1. sodium tungstate (Na2WO4) (space group Fddd): r²SCAN computed electronic band gap 4.9 eV
2. Sr5Al9 (space group R-3m): r²SCAN computed electronic band gap 0.0 eV
3. neodymium arsenate (NdAsO4) (space group P6222): r²SCAN (remark: 4f levels left out) computed electronic band gap 5.0 eV
4. BaSrP2O7 (space group Cmc21): r2SCAN+rVV10 computed electronic band gap 5.7 eV
5. WOS2 (space group C2221): r2SCAN+D4 computed electronic band gap 1.5 eV
6. tin selenide (SnSe) (space group Cmc21): r2SCAN+rVV10 computed electronic band gap 0.7 eV [experiment: SnSe (Pnma): band gap = 0.86 eV (300 K, indirect)]
7. thallium(I) sulfide (Tl2S) (space group P-3m1): r2SCAN+rVV10 computed electronic band gap 0.0 eV [experiment: Tl2S (R-3): band gap = 1.2 eV]
8. lithium metaborate (LiBO2) (space group I-42d): r2SCAN+rVV10 computed electronic band gap 8.1 eV [experiment: LiBO2 (P21/c): optical gap = 7.56 eV (vacuum-UV transmission cutoff)]